Calculated properties

Crystal	Space group	System	Method	Remark	Result	lab value
otavite (cadmium carbonate)	-	(0001)-plane biaxial strain: +3%	PBEsol	-	a-axis length 5.109 Å; c 15.46 Å; density 4.916 g/cc; average nearest-neighbor distance 1.504 Å; shortest C–neighbor distance in the first coordination shell 1.298 Å; longest C–X distance (X = first-shell neighbor) 1.298 Å	unstrained CdCO3 (R-3c): a = 4.92, c = 16.296 Å (X-ray powder diffraction); unstrained CdCO3 (hexagonal, R-3c): density = 5.026 g/cm³
GeSiO4	No. 5	+1.5% [100] uniaxial strain	HSE06@PBE	-	computed lowest direct band-gap energy E_dir 6.285 eV	-
Ba2SrTi3O9	No. 65	-2.25% [001] uniaxial strain	MACE-MPA-0+D3(BJ) (machine-learned potential)	-	strain energy 5.401 meV/atom; σ (uniaxial, tension positive) -6.308 GPa	-
KLiS2	P3m1	-	PBE	-	conduction-band effective mass 0.51 mₑ	-
NbWS4	No. 8	(100)-plane biaxial strain: -1.2%	GFN1-xTB (tight binding)	-	cell volume per atom 16.0 Å3/atom	-
WMo3	C2/m	R-3m order	EAM (force field)	-	cell volume per atom 15.8 Å3/atom	-
Zr2PtNiSi4	Pm	+2% biaxial strain in the (001) plane	LDA	-	density of electronic states g(E) within roughly 0.2 eV on either side of the Fermi level 0.326 states/eV per atom	-
MgGeSb2	No. 33	-	BLYP+D3	doubtful: the gap is so narrow that the bands may be crossed or inverted	computed lowest direct band-gap energy E_dir 0.139 eV	-
2H-germanium	-	-	PBEsol	-	bulk modulus B0 68 GPa	Ge (4-coordinated, Fd-3m): bulk modulus = 75 GPa
GeBiSbTe4	No. 160	(0001)-plane biaxial strain: +2%	PBEsol	-	a-axis length 4.355 Å; c 38.69 Å; density 7.163 g/cc; average nearest-neighbor distance 3.010 Å; shortest Te–neighbor distance in the first coordination shell 2.906 Å; longest Te–X distance (X = first-shell neighbor) 3.366 Å	-
HfZrTi4N6	C2/m	+0.8% uniaxial strain along [001]	SevenNet-0 (machine-learned potential)	-	cell volume per atom 10.4 Å3/atom	-
CsKCrO3	No. 64	-	r²SCAN	-	net magnetization 0.00 μB/atom	-
RuH3	No. 167	-	PBEsol	-	net magnetization 0.00 μB/atom	-
WMoP2As2	No. 8	-	PET-MAD-S 1.6 (machine-learned potential)	-	bulk modulus B0 152 GPa	-
WMoN2	P-6m2	-	PBEsol	-	a-axis length 2.832 Å; c 22.72 Å; density 12.96 g/cc; average nearest-neighbor distance 2.158 Å; shortest N–neighbor distance in the first coordination shell 2.148 Å; longest N–X distance (X = first-shell neighbor) 2.183 Å	-
TbCoIn2Ga2	Cmcm	-	PBE	-	a-axis length 4.361 Å; lattice constant b 16.13 Å; c 6.865 Å	-